crystal, symmetry, case, method, remark, result, experiment
Ca2Au3, P-3m1, -, DFT-PBEsol, -, ΔE_f -0.56 eV per atom, -
F6KRhSr, P312, (11-20) plane strained biaxially by +1.5%, DFT (LDA), -, E_strained − E_unstrained 1.243 meV per atom; mean in-plane normal stress in the tension-positive convention 0.830 GPa, -
AsBi2Sb5Ti4, Amm2, -, DFT-r2SCAN, -, theoretical density 8.229 g/cm³; average nearest-neighbour interatomic distance 2.871 angstrom; cell length a 5.841 angstrom; cell length b 9.479 angstrom; lattice parameter c 9.426 angstrom; average distance d_avg from Sb to the 5 nearest atoms 2.922 angstrom, -
CaF2, Fm-3m, -, TM, -, calculated VBM–CBM gap 6.89 eV, band gap = 12.0 eV
tetragonal LaNbO4, -, "ε_[001] = +3%, uniaxial", PET-OMat-S (machine-learned potential), -, average volume per atom 14.7 A^3/atom, unstrained LaNbO4 (C2/c): volume = 13.95 Å³/atom (diffraction)
BaCu2GeS3Se, P1, (100) plane strained biaxially by -2%, DFT-HSE06, -, calculated minimum direct band gap 1.777 eV, -
Ba2GaNbO6, Fm-3m, -, DFT-HSE06, doubtful, electron effective mass 1.55 m_0, -
NTi2, P-3m1, -, DFT-r2SCAN, -, cell length a 2.992 angstrom; lattice parameter c 4.778 angstrom; theoretical density 4.920 g/cm³; average nearest-neighbour interatomic distance 2.089 angstrom; shortest N–neighbor distance in the first coordination shell 2.089 angstrom; maximum first-shell bond length around nitrogen 2.089 angstrom, NTi2 (P42/mnm): density = 4.913 g/cm³ (X-ray density)
Br4F4KRb3, Amm2, -, optB88-vdW, -, electron effective mass 1.16 m_0, -
BeMgZn2S4, P-42m, "-1.5% biaxial strain in the (100) plane, other dimensions held", DFT-r2SCAN, -, average nearest-neighbour interatomic distance 2.208 angstrom; shortest S–neighbor distance in the first coordination shell 2.129 angstrom; maximum first-shell bond length around sulfur 2.386 angstrom, -
HgMgSe3TeZn2, Cm, -, DFT-PBEsol, -, electron effective mass 0.08 m_0, -
chalcopyrite AgGaS2, I-42d, +1.5% uniaxial strain along [001], DFT-HSE06, -, calculated minimum direct band gap 2.209 eV; E_strained − E_unstrained 0.557 meV per atom; uniaxial stress (tension positive) 0.553 GPa, unstrained AgGaS2 (I-42d): band gap = 2.73 eV